DFT results

As measured, ZnS (F-43m) has a formation enthalpy of -49.2 kcal/mol (zinc blende, 298 K). Within DFT (r2SCAN), cubic ZnS is found to have a formation energy of -0.98 eV/atom.

A neutral As antisite on the In site (next to 1 As and 3 P) in monoclinic As4 Ga3 In2 P1 (Cm, no. 8) (30 atoms per supercell, pure elements as reference) was studied in MACE-MPA-0 (machine-learned potential), where its formation energy equals 1.52 eV.

Within DFT-PBE, Y2Al3In3N8 (Cmm2) is found to have a mean electron effective mass of 0.23 m_e.

An atomically thin sheet of trigonal S2 Ti1 (P-3m1, no. 164) (2 layers thick) was studied in DFT (LDA) (remark: doubtful), where its density of states within about 0.2 eV of the Fermi level equals 0.169 states/eV per atom.

A Ge dopant on an As site in rhombohedral As1 B1 P1 Tl1 (R3m, no. 160) (7.69% Ge-doped) was studied in DFT (r2SCAN), where its density of states within about 0.4 eV of the Fermi level equals 0.123 states/eV per atom.

Within DFT-PBE, a neutral Sb antisite on the In site in trigonal Ga1 In1 Sb2 (P3m1, no. 156) (36 atoms/cell) (remark: doubtful) is found to have a net spin moment of the cell of 0.253 μB and a largest spin moment on one atom of 0.033 μB.

When VC (Fm-3m) is measured, the volume is 9.14 Å³/atom (diffraction). rock-salt VC was studied in PET-OMat-S (machine-learned potential), where its volume equals 9.0 Å³/atom.

Within DFT (LDA), the (100) facet of monoclinic Mg1 Pb1 (C2/m, no. 12) (11.0 Å slab) (remark: doubtful) is found to have a density of states within about 0.2 eV of the Fermi level of 0.470 states/eV per atom.

The (11-20) surface of InGaBAs3 (P3m1) (3.9 Å film) was studied in PET-MAD-S 1.6 (machine-learned potential), where its surface energy equals 0.32 J/m2.

Within DFT-PBEsol, S substituting for N (site 5 of 8) in GeSi2N4 (Pm) (1 in 16) is found to have a net spin moment of the cell of 1 μB and a largest spin moment on one atom of 0.136 μB.

Measurements on bulk MgTi2O5 (Cmcm) find a band gap of 3.6 eV (298 K). The (001) surface of karrooite (MgTi2O5) (Cmcm) (5.1 Å film) was studied in RPBE, where its computed smallest direct gap equals 3.018 eV.

Within DFT (LDA), a Pb dopant on a Rh site in delafossite CuRhO2 (R-3m, no. 166) (sublattice concentration 1/7) (remark: doubtful) is found to have a net spin moment of the cell of 0.373 μB and a largest spin moment on one atom of 0.027 μB.

The (010) facet of orthorhombic O4 Pt1 Rh1 (Cmmm, no. 65) (9.6 Å slab) was studied in WC (remark: doubtful: it includes the strain energy of another functional's geometry), where its surface energy equals 1.07 J/m2.

Within PET-OMat-S (machine-learned potential), a neutral C self-interstitial in rhombohedral C4 Ti3 W1 (R-3m, no. 166) (32 atoms per supercell, pure elements as reference) is found to have a formation energy of 4.66 eV.

The (010) facet of monoclinic S3 Sb4 Te3 (C2/m, no. 12) (6.1 Å slab) was studied in PET-OMat-S (machine-learned potential), where its surface energy equals 0.31 J/m2.

Within HSE06@PBE, monoclinic Hf1 S4 Zr1 (C2/m, no. 12) is found to have a computed band gap of 1.89 eV.

The (010) facet of orthorhombic Hg2 S1 Te2 Zn1 (Imm2, no. 44) (8.8 Å slab) was studied in DFT-PBEsol, where its mean distance to the nearest neighbour equals 2.562 Å, its distance between the film's outermost nuclei equals 7.293 Å and its shortest distance between two atoms equals 2.378 Å.

Within revPBE, orthorhombic O4 Si1 Ti1 (Cmmm, no. 65) is found to have a computed widest gap near the Fermi level of 1.115 eV and a computed gap between filled and empty levels of 1.115 eV.

Within PET-MAD-S 1.6 (machine-learned potential), orthorhombic N3 Nb1 Ti1 Zr1 (Imm2, no. 44) is found to have a volume of 10.8 Å³/atom.

A P dopant on a Ge site (site 6 of 6) in triclinic Ge1 Si1 (P1, no. 1) (sublattice concentration 1/24) was studied in DFT (LDA) (remark: doubtful: it includes the strain energy of another functional's geometry), where its substitution energy equals 0.17 eV.

Within SevenNet-0 (machine-learned potential), the (010) surface of PbSi2Ge3 (Imm2) (6.1 Å film) is found to have a surface energy of 0.68 J/m2.

Experiment gives CdSe (wurtzite, P63mc) an electron affinity of 4.95 eV (300 K). The (10-10) facet of wurtzite CdSe (P6_3mc, no. 186) (11.4 Å slab) was studied in DFT (r2SCAN), where its electron affinity equals 4.39 eV.

A B dopant on a C site in hexagonal C1 Ge1 Si2 (P6_3mc, no. 186) (sublattice concentration 1/8) was studied in DFT (LDA), where its density of states within about 0.4 eV of the Fermi level equals 0.159 states/eV per atom.

monoclinic S10 Sn4 Ti1 (C2/m, no. 12) was studied in PET-MAD-S 1.6+D3(BJ) (machine-learned potential), where its bulk modulus equals 38 GPa.